Compound & Space group & System & Method & Compression modulus [GPa] & measured \\
\hline
Co6TaTi & P-6m2 & - & SevenNet-l3i5 (machine-learned potential) & 218 & - \\
YAu & Pm-3m & on the lattice of YCu & r²SCAN & 147 & - \\
Ba2InVO6 & Fm-3m & - & SevenNet-l3i5 (machine-learned potential) & 137 & - \\
O3-RhNaO2 & - & +2% biaxial strain parallel to (0001) & GGA-PBEsol & 116 & - \\
TiVGe2 & P4/mmm & - & MACE-MPA-0 (machine-learned potential) & 128 & - \\
CuY & Pm-3m & - & GGA-PBEsol & 77 & bulk modulus 70.5 GPa (single crystal, from single-crystal elastic constants) \\
Cu2AgNi & I4/mmm & - & EAM (force field) & 113 & - \\
AlInScN3 & P3m1 & - & GGA-PBEsol & 213 & - \\
Sn2PtPd & P-3m1 & - & GGA-PBEsol & 133 & - \\
ZnMgO2 & P-6m2 & -2% biaxial strain parallel to (0001) & GGA-PBEsol & 155 & - \\
KLi2Sb & Fm-3m & - & PET-OMAD-S (machine-learned potential) & 26 & - \\
rock-salt BaS & Fm-3m & -1% biaxial strain in the (001) plane & GGA-PBEsol & 50 & BaS (Fm-3m): bulk modulus 55.1 GPa (high-pressure X-ray diffraction) \\